[r²SCAN+D3(BJ)] Nb13LiO33 in C2/m: directional harmonic mean hole mass ⟨1/m_h*⟩⁻¹ = 7.887 mₑ
[DFT-PBEsol] Zn3NaTlO4 in Cm (remark: doubtful): directional harmonic mean hole mass ⟨1/m_h*⟩⁻¹ = 1.641 mₑ
[PBEsol+U] cesium nickel fluoride in Pm-3m: directional harmonic mean hole mass ⟨1/m_h*⟩⁻¹ = 2.181 mₑ, largest local spin magnetic moment μ_spin = 1.773 μB; vs measured: CsNiF3 (P63/mmc): ordered moment = 2.26 μB (for Ni, neutron diffraction)
[DFT-r2SCAN] PbHfS3 in R3c, -0.8% biaxial strain in the (0001) plane: directional harmonic mean hole mass ⟨1/m_h*⟩⁻¹ = 0.663 mₑ, energy difference ΔE with respect to the unstrained lattice = 1.447 meV/atom, average in-plane stress (σ_xx + σ_yy)/2 (tensile > 0) = -1.178 GPa
[MS-PBEl] tetragonal CHN (remark: doubtful): directional harmonic mean hole mass ⟨1/m_h*⟩⁻¹ = 3.145 mₑ
[GLLB-SC] Sr2AsI in R-3m: directional harmonic mean hole mass ⟨1/m_h*⟩⁻¹ = 0.807 mₑ
[rev-vdW-DF2] MoW2Te6 in P-6m2 (remark: doubtful): directional harmonic mean hole mass ⟨1/m_h*⟩⁻¹ = 0.563 mₑ
[rVV10] AuCdF5 in P-1, on the lattice of CaAuF5: directional harmonic mean hole mass ⟨1/m_h*⟩⁻¹ = 2.255 mₑ
[AM05] zircon-type LuVO4 in I41/amd, +3% biaxial strain in the (001) plane: directional harmonic mean hole mass ⟨1/m_h*⟩⁻¹ = 4.393 mₑ
[optB88-vdW] montroydite (mercury(II) oxide) in Pnma, -2.4% uniaxial strain along [010] (remark: doubtful): directional harmonic mean hole mass ⟨1/m_h*⟩⁻¹ = 1.296 mₑ
[DFT-r2SCAN] Sn2CdPbTeSe3 in C2 (remark: doubtful: the gap is so narrow that the bands may be inverted): directional harmonic mean hole mass ⟨1/m_h*⟩⁻¹ = 0.187 mₑ
[BLYP+D3(BJ)] SeO2Cl2 in Fdd2, at 8 GPa (remark: doubtful: it relaxed to a cell whose proportions differ from the given one's by over 8%): directional harmonic mean hole mass ⟨1/m_h*⟩⁻¹ = 1.611 mₑ
[DFT-r2SCAN] Al5ScIn2N8 in Cm: directional harmonic mean hole mass ⟨1/m_h*⟩⁻¹ = 1.277 mₑ
[mBJ] BiCd2AcO6 in R3, -2.4% biaxial strain in the (0001) plane: directional harmonic mean hole mass ⟨1/m_h*⟩⁻¹ = 3.175 mₑ
[DFT-PBEsol] YbLiTe2 in Imma: directional harmonic mean hole mass ⟨1/m_h*⟩⁻¹ = 0.290 mₑ, G_VRH = 27.69 GPa, Young's modulus (Voigt–Reuss–Hill average) = 68.86 GPa, ΔE relative to the R-3m configuration = 47.48 meV/atom, ν_H = 0.243, longitudinal sound speed in the polycrystalline material = 3.466 km/s
[DFT (LDA)] CaAgAsS4 in C2 (remark: doubtful): directional harmonic mean hole mass ⟨1/m_h*⟩⁻¹ = 1.856 mₑ
[rVV10] C2H2Cl4 in P2_1/c: directional harmonic mean hole mass ⟨1/m_h*⟩⁻¹ = 2.944 mₑ
[DFT-r2SCAN] C5H5ClIAs in P21/m, at 1 GPa (remark: doubtful): directional harmonic mean hole mass ⟨1/m_h*⟩⁻¹ = 2.581 mₑ
[DFT-PBEsol] carbon dioxide in P2_1/c: directional harmonic mean hole mass ⟨1/m_h*⟩⁻¹ = 1.735 mₑ
[DFT-r2SCAN] CdBiAsO5 in P-1 (remark: doubtful): directional harmonic mean hole mass ⟨1/m_h*⟩⁻¹ = 2.579 mₑ
[DFT-r2SCAN] Bi2Sb4O8BrCl in I4/mmm, on the lattice of In2Sb4O8BrCl: directional harmonic mean hole mass ⟨1/m_h*⟩⁻¹ = 0.624 mₑ, G_VRH = 51.50 GPa, Young's modulus (Voigt–Reuss–Hill average) = 133.6 GPa, elastic stiffness c11 = 271.1 GPa, elastic stiffness c12 = 69.10 GPa
[DFT-PBEsol] InSc3La4O12 in P-1 (remark: doubtful): directional harmonic mean hole mass ⟨1/m_h*⟩⁻¹ = 1.329 mₑ
[HLE17] CsNiIrCl6 in P312 (remark: doubtful): directional harmonic mean hole mass ⟨1/m_h*⟩⁻¹ = 4.269 mₑ
[mTASK] CaSbO3 in C2/m, on the lattice of SrSbO3 (remark: doubtful): directional harmonic mean hole mass ⟨1/m_h*⟩⁻¹ = 0.987 mₑ
[DFT-r2SCAN] NaLi2Ba3SbBi2 in Ima2: directional harmonic mean hole mass ⟨1/m_h*⟩⁻¹ = 0.221 mₑ
[DFT-PBEsol] SnGeO4 in Cmmm: directional harmonic mean hole mass ⟨1/m_h*⟩⁻¹ = 1.340 mₑ
[DFT-r2SCAN] CdHgZn2Te4 in Pm, +2.4% biaxial strain in the (001) plane: directional harmonic mean hole mass ⟨1/m_h*⟩⁻¹ = 0.175 mₑ, energy difference ΔE with respect to the unstrained lattice = 8.571 meV/atom, average in-plane stress (σ_xx + σ_yy)/2 (tensile > 0) = 1.791 GPa
[AM05] AgInSe2 in P42/m: directional harmonic mean hole mass ⟨1/m_h*⟩⁻¹ = 0.867 mₑ, G_VRH = 3.48 GPa, Young's modulus (Voigt–Reuss–Hill average) = 8.80 GPa, elastic stiffness c11 = 8.89 GPa, elastic stiffness c12 = 1.36 GPa
[r²SCAN+D3(BJ)] C4H5N3O5 in P-1, at 3 GPa (remark: doubtful): directional harmonic mean hole mass ⟨1/m_h*⟩⁻¹ = 2.831 mₑ
[DFT-PBEsol] hafnium silicate in Cmmm, +1.2% biaxial strain in the (010) plane: directional harmonic mean hole mass ⟨1/m_h*⟩⁻¹ = 1.639 mₑ, energy difference ΔE with respect to the unstrained lattice = 6.547 meV/atom, average in-plane stress (σ_xx + σ_yy)/2 (tensile > 0) = 8.772 GPa
[r²SCAN+D3(BJ)] C16H4Cl4N4 in P-1, at 0.5 GPa (remark: doubtful): directional harmonic mean hole mass ⟨1/m_h*⟩⁻¹ = 1.290 mₑ
[DFT-PBEsol] CaSrO2 in R-3m, +2% biaxial strain in the (0001) plane: directional harmonic mean hole mass ⟨1/m_h*⟩⁻¹ = 0.866 mₑ, energy difference ΔE with respect to the unstrained lattice = 7.199 meV/atom, average in-plane stress (σ_xx + σ_yy)/2 (tensile > 0) = 3.892 GPa